We ran DFT-r2SCAN on rhombohedral IrMo3Zr2 (R-3m, No. 166) and found that its formation energy is -0.35 eV atom⁻¹.
We ran HISS+SOC on rhombohedral GaB3N3As (R3m, No. 160) (remark: doubtful) and found that its theoretical band gap E_g is 0.26 eV.
When tetragonal AlNi4Ru2Ge5 (I4/mmm, No. 139) is calculated with DFT-r2SCAN, the electronic density of states near the Fermi level (within about 0.4 eV) is 0.370 states/eV per atom.
In the lab, Mo3Ge (Pm-3n) shows a band gap of 0 eV (a metal, no gap). When A15 Mo3Ge is calculated with sX-LDA, the theoretical band gap E_g is 0.00 eV.
As measured, In2Sr2O5 (Ima2) has a = 15.84, b = 6.049, c = 5.81 Å (diffraction, on the paper's own axes). We ran DFT-r2SCAN on brownmillerite-type In2Sr2O5 and found that its a-axis lattice constant is 15.86 Å, its b is 6.067 Å, its length of lattice vector c is 5.837 Å, its calculated density is 5.735 g/cm^3, its average nearest-neighbor distance ⟨d_NN⟩ is 2.164 Å and its shortest bond length from In to its first coordination sphere is 2.026 Å.
We ran r2SCAN+SOC on monoclinic SnCd2Rb2Te4 (C2/m, No. 12) and found that its formation energy is -0.76 eV atom⁻¹.
When tetragonal Re4Nb (I4/mmm, No. 139) is calculated with DFT-HSE06 (remark: doubtful: it includes the strain energy of another functional's geometry), the formation energy is 0.03 eV atom⁻¹.
When hexagonal molybdenum dinitride (P6422, No. 181) is calculated with DFT-PBEsol (remark: doubtful), the ε(0) is 55.0.